{"formula": "AlB2-type zirconium diboride", "case": "(11-20)-plane biaxial strain: -1.6%", "xc": "r2SCAN", "remark": "without LO-TO splitting", "highest phonon wavenumber at q = 0 (without LO–TO splitting) [1/cm]": 823}
{"formula": "TlI", "sg": "Fm-3m", "xc": "PBE", "remark": "without LO-TO splitting", "highest phonon wavenumber at q = 0 (without LO–TO splitting) [1/cm]": 41, "experiment": "TlI (CsCl type, Pm-3m): zone-centre TO phonon = 53 cm⁻¹ (infrared absorption)"}
{"formula": "HfNbCN", "sg": "P3m1, no. 156", "xc": "MACE-MPA-0 (machine-learned potential)", "remark": "without LO-TO splitting", "highest phonon wavenumber at q = 0 (without LO–TO splitting) [1/cm]": 615}
{"formula": "B1 strontium sulfide", "xc": "PBEsol", "remark": "without LO-TO splitting", "highest phonon wavenumber at q = 0 (without LO–TO splitting) [1/cm]": 185, "experiment": "zone-centre TO phonon = 185 cm⁻¹"}
{"formula": "CsCl-type CsBr", "sg": "Pm-3m", "xc": "PBEsol", "remark": "without LO-TO splitting", "highest phonon wavenumber at q = 0 (without LO–TO splitting) [1/cm]": 69, "experiment": "highest zone-centre phonon = 76.39 cm⁻¹ (measured phonon dispersion)"}
{"formula": "AgAlTe₂ (silver aluminum telluride)", "sg": "I-42d, no. 122", "xc": "PET-OMAD-S (machine-learned potential)", "remark": "without LO-TO splitting", "highest phonon wavenumber at q = 0 (without LO–TO splitting) [1/cm]": 310}
{"formula": "YAu₂", "sg": "I4/mmm, no. 139", "xc": "PBEsol", "remark": "without LO-TO splitting", "highest phonon wavenumber at q = 0 (without LO–TO splitting) [1/cm]": 173}
{"formula": "ordered Ta₀.₅Nb₀.₅W", "sg": "Pmmm, no. 47", "xc": "PBE", "remark": "without LO-TO splitting", "highest phonon wavenumber at q = 0 (without LO–TO splitting) [1/cm]": 247}
{"formula": "HfTaC₂", "sg": "P-6m2, no. 187", "xc": "MACE-MPA-0 (machine-learned potential)", "remark": "without LO-TO splitting", "highest phonon wavenumber at q = 0 (without LO–TO splitting) [1/cm]": 540}
{"formula": "diamond-cubic Ge", "sg": "Fd-3m", "case": "at 6 GPa", "xc": "PET-OMAD-S (machine-learned potential)", "remark": "without LO-TO splitting", "highest phonon wavenumber at q = 0 (without LO–TO splitting) [1/cm]": 311, "experiment": "Ge (Fd-3m) at ambient pressure: highest zone-centre phonon = 301 cm⁻¹ (Raman spectroscopy)"}
{"formula": "Hf₂ZrTaN₄", "sg": "I-4m2, no. 119", "xc": "SevenNet-l3i5 (machine-learned potential)", "remark": "without LO-TO splitting", "highest phonon wavenumber at q = 0 (without LO–TO splitting) [1/cm]": 514}
{"formula": "2H-CuGaO2", "sg": "P63/mmc", "xc": "PBEsol", "remark": "without LO-TO splitting", "highest phonon wavenumber at q = 0 (without LO–TO splitting) [1/cm]": 758, "experiment": "CuGaO2 (rhombohedral delafossite, R-3m): highest zone-centre phonon = 729 cm⁻¹ (Raman spectroscopy)"}
{"formula": "ReSi", "sg": "P213", "xc": "PBEsol", "remark": "without LO-TO splitting", "highest phonon wavenumber at q = 0 (without LO–TO splitting) [1/cm]": 450}
{"formula": "WSiC₂", "sg": "P3m1, no. 156", "xc": "PET-MAD-S 1.6 (machine-learned potential)", "remark": "without LO-TO splitting", "highest phonon wavenumber at q = 0 (without LO–TO splitting) [1/cm]": 789}
{"formula": "hawleyite (cadmium sulfide)", "case": "(001)-plane biaxial strain: +1.2%", "xc": "PBEsol", "remark": "without LO-TO splitting", "highest phonon wavenumber at q = 0 (without LO–TO splitting) [1/cm]": 234, "experiment": "CdS (F-43m): highest zone-centre phonon = 246 cm⁻¹ (film, 4.1 nm, 100 K, in situ resonant Raman)"}
{"formula": "CuAl", "sg": "P2/m, no. 10", "xc": "PBEsol", "remark": "without LO-TO splitting", "highest phonon wavenumber at q = 0 (without LO–TO splitting) [1/cm]": 326}